Calculated properties

At the r2SCAN meta-GGA level, tetragonal FeS shows a volume of 20 Å³/atom. When it is measured, the volume is 17.03 Å³/atom (298 K, diffraction).

At the r2SCAN+rVV10 level, PbSc<sub>2</sub>Se<sub>4</sub> (#62) shows a formation energy of -1.6 eV/atom.

According to r2SCAN meta-GGA, Ba(IO<sub>3</sub>)<sub>2</sub> (#146) has a net magnetic moment of 0.0 μB/atom.

At the the Wannier-Mott model (on r2SCAN's masses and permittivity) level, CuGe2O3(PO4) (R3) shows a binding energy of the exciton by the Wannier-Mott model of 0.425 eV and a radius of the exciton by the Wannier-Mott model of 5.2 Å.

According to r2SCAN meta-GGA, ZnHf(BO<sub>3</sub>)<sub>2</sub> (#148) has a net magnetic moment of 0.0 μB/atom.

According to rev-vdW-DF2, CdSb<sub>2</sub>Br<sub>2</sub> (#166) has a formation energy of -0.5 eV/atom.

According to PBEsol, for the best-conducting or the mean polarisation, LiMgGe (#216) (wavelength: 300, thickness: 10) has an energy of the lowest plasmon for the best-conducting or the mean polarisation of 2.05 eV.

According to HSE06+D3, KC<sub>2</sub>N<sub>3</sub> (#13) has a net magnetic moment of 0.0 μB/atom.

According to DFT (PBEsol), NaCl-type TbAs has a phonon-limited resistivity at 300 K along the best direction of 20.35 μΩ cm, a ratio of the highest to the lowest resistivity by direction of 1.00, a phonon-limited resistivity at 77 K by Ziman's formula of 2.86 μΩ cm, a rise of the phonon-limited resistivity with temperature at 300 K of 0.37 % per K, a Drude lifetime of the electrons at 300 K of 33.5 fs and a plasma energy in PBEsol of 2.68 eV.

According to r2SCAN+rVV10, La<sub>2</sub>Ir<sub>2</sub>I (#166) has a density of 9.25 g/cm³, an energy above competing phases of 6 meV/atom, a cohesive energy of 6.11 eV/atom and a states at Fermi level of 0.48 per eV per atom.

At the r2SCAN+rVV10 with independent particles and r2SCAN+rVV10's gap level, SnAsBr (P3m1) shows an electronic permittivity by independent particles of 8.05 and a spread of the onset of absorption between polarisations of 0.78 eV.

According to HSE06 hybrid DFT, ZrIBr (#62) has a calculated least direct gap of 0.93 eV.

According to DFT (PBEsol), V2S5 (C2/m) (wavelength: 633, thickness: 200) has a yellowness b* of 4, a chroma C* of 4, a share of sunlight that a flat surface absorbs of 53 %, a transmittance of daylight through a film 200 nm thick of 0.0 %, a width of the hyperbolic range of photon energy of 0.58 eV and a contrast of the reflectance between polarisations at 633 nm of 8 points.

According to rev-vdW-DF2, Cs2AgInCl6 double perovskite (Fm-3m) has a volume of 29 Å³/atom. Experimentally, Cs2AgInCl6 (Fm-3m) has a volume of 28.68 Å³/atom (213 K, diffraction).

At the anisotropic Eliashberg theory in PBEsol level, Ac2NiPd (Amm2) shows a superconducting temperature by anisotropic Eliashberg theory of 0.2 K.

At the the Wannier-Mott model (on r2SCAN's masses and permittivity) level, monoclinic Cu<sub>2</sub>SiS<sub>3</sub> shows a radius of the exciton by the Wannier-Mott model of 19.7 Å and a binding energy of the exciton by the Wannier-Mott model of 0.048 eV.

At the DFT (PBEsol) level, SrTa<sub>2</sub>S<sub>4</sub> (#44) (temperature: 300) shows a lattice thermal conductivity in its best direction at 300 K by the Boltzmann equation in PBEsol of 17.80 W/(m K), a lattice thermal conductivity in PBEsol at 300 K in the worst direction of 5.22 W/(m K), a ratio of the lattice thermal conductivity in PBEsol at 300 K in the best direction to that in the worst of 3.4, a mean lattice thermal conductivity with one isotope of each element at 300 K by the Boltzmann equation in PBEsol of 12.60 W/(m K), a mean width of the phonons, as a share of their frequency, at 300 K by the Boltzmann equation in PBEsol of 0.5 % and a free path beyond which half of the heat is carried at 300 K by the Boltzmann equation in PBEsol of 69.6 nm.

According to r2SCAN+rVV10, anti-Th3P4-type La<sub>4</sub>Bi<sub>3</sub> has a net magnetic moment of 0.4 μB/atom.

According to r2SCAN meta-GGA, beta-Ca<sub>3</sub>N<sub>2</sub> has a volume of 18 Å³/atom.

At the phonons alone in PBEsol, at 300 K level, ScPt<sub>2</sub>Ga (#194) shows a mean free path of electrons at 300 K of 5.6 nm.

At the r2SCAN meta-GGA level, CaNb2O3(PO4)2 (C2/c) shows a net magnetic moment of 0.0 μB/atom.

According to r2SCAN meta-GGA, Na<sub>3</sub>TaSeS<sub>3</sub> (#160) has a calculated band gap of 2.5 eV.

According to r2SCAN+rVV10, Cs<sub>2</sub>CdO<sub>2</sub> (#139) has a mean mass of the heavier carrier of 1.99 mₑ and a ratio of the heavier carrier's mean mass to the lighter one's of 2.63.

According to HSE06 hybrid DFT, BaGaSnH (#156) has a calculated band gap of 0.9 eV.

At the r2SCAN meta-GGA level, CsZnI3 (P-1) shows a static dielectric constant of 6.

According to r2SCAN meta-GGA, Li2SrTa2O7 (I4/mmm) has a Fröhlich coupling α of the electrons of 2.34, a binding of the electrons' large polaron of 186.6 meV, an electronic permittivity behind the polarons of 4.24, a static permittivity behind the polarons of 52.5 and a mean energy of the longitudinal polar phonons of 78 meV.

According to PBEsol, from the Fermi surface, NbPb<sub>4</sub>Se<sub>2</sub> (#156) has a mean plasma frequency of 5.17 eV.

According to r2SCAN meta-GGA, MoCoP (P4/nmm) has a volume of 12 Å³/atom.

At the DFT (PBEsol) level, Pd<sub>3</sub>ZnIn<sub>2</sub> (#164) shows a formation energy of -0.5 eV/atom.

According to r2SCAN+rVV10, RbIn<sub>4</sub>Bi<sub>3</sub> (#123) has a density of 7.16 g/cm³, an energy above competing phases of 69 meV/atom, a cohesive energy of 2.50 eV/atom and a states at Fermi level of 0.38 per eV per atom.

At the r2SCAN+rVV10 level, infinite-layer SrFeO2 (P4/mmm) shows a density-of-states mass of the electrons of 0.49 mₑ, an electron mass in the lightest direction of 0.15 mₑ, an electron mass in the heaviest direction of 0.93 mₑ, an electrons' distance to the next band at their edge of 1.34 eV, a density-of-states mass of the holes of 5.48 mₑ and a hole mass in the lightest direction of 0.54 mₑ.

According to r2SCAN+rVV10, Na<sub>3</sub>AlAs<sub>2</sub> (#72) has a lowest optical vibration at Γ of 67 cm⁻¹ and a highest vibration at Γ, with the longitudinal shift of 361 cm⁻¹.